DFT results

| Formula | Space group | Case | Method | Remark | Result | experiment |
|---|---|---|---|---|---|---|
| orthorhombic Bi<sub>4</sub>O<sub>4</sub>TeSe | Cmmm | - | MACE-MPA-0 (machine-learned potential) | - | formation energy -1.06 eV per atom | - |
| (100)-oriented orthorhombic WIrO<sub>4</sub> surface | Cmmm | 6.6 Å thin film | BLYP | - | work function 5.42 eV | - |
| B1 lead telluride | - | - | PBE0 | - | theoretical widest gap near the Fermi level 1.705 eV; theoretical gap between filled and empty levels 1.705 eV | band gap = 0.31 eV (rock salt, 300 K) |
| (110)-oriented body-centered tetragonal zinc oxide surface | - | 13.7 Å thin film | PBEsol | - | surface energy 1.02 J/m² | - |
| tetragonal dicobalt boride (Co<sub>2</sub>B) | I4/mcm | (101) surface plane, 4.8 Å thin film | PBEsol | - | mean distance to the nearest neighbour 2.048 Å; distance between the film's outermost nuclei 3.509 Å; shortest distance between two atoms 2.021 Å | - |
| (110)-oriented body-centered cubic molybdenum surface | - | 6.7 Å thin film | r2SCAN | - | surface energy 3.16 J/m² | Mo (bcc, Im-3m): mean surface energy = 2.2 J/m² |
| trigonal Zr<sub>4</sub>Al<sub>2</sub>CN | P-3m1 | neutral point defect C<sub>N</sub>, 32-site supercell | LDA | - | density of states within about 0.4 eV of the Fermi level 0.372 states/eV per atom | - |
| (11-20)-oriented trigonal GaAl<sub>2</sub>AsSb<sub>2</sub> surface | P3m1 | 4.3 Å thin film | HSE06@PBE | - | electron affinity 3.41 eV | - |
| tetragonal Hf<sub>4</sub>CN<sub>2</sub> | I-4m2 | neutral point defect V<sub>N</sub> (site 1 of 2), vs. pure elements, 35 atoms/cell | r2SCAN | doubtful | formation energy 3.41 eV | - |
| CuAu-ordered InGaSb2 | P-4m2 | neutral Ga-on-Sb antisite, 32-atom cell, from the pure elements | SevenNet-0 (machine-learned potential) | - | formation energy 0.68 eV | - |
| (100)-oriented orthorhombic Cs<sub>3</sub>BrI<sub>2</sub> surface | Cmmm | 15.7 Å thin film | PBE | - | ionization potential 4.77 eV | - |
| cubic tantalum (Ta) | Im-3m | (001) surface plane, 8.3 Å thin film | PBEsol | - | theoretical band gap 0.00 eV | bulk Ta (Im-3m): band gap = 0 eV (a metal, no gap) |
| trigonal Co<sub>3</sub>AlFe<sub>2</sub> | P-3m1 | - | EAM (force field) | - | transverse speed of sound in a polycrystal 2.991 km/s; elastic Debye temperature 437.4 K | - |
| tetragonal cupric oxide (CuO) | P4<sub>2</sub>/mmc | (101) surface plane, 10.1 Å thin film | vdW-DF-cx | doubtful: it includes the strain energy of another functional's geometry | surface energy 0.91 J/m² | - |
| tetragonal InAl<sub>2</sub>AsSb<sub>2</sub> | I-4m2 | neutral point defect V<sub>As</sub>, 30-site supercell | LDA | - | mean outward shift of the defect site's first shell of neighbours -0.332 Å; largest shift of a host atom 0.550 Å | - |
| (110)-oriented orthorhombic MnFe<sub>2</sub>Ni<sub>3</sub> surface | Pmmm | 6.1 Å thin film | PBEsol | - | work function 4.91 eV | - |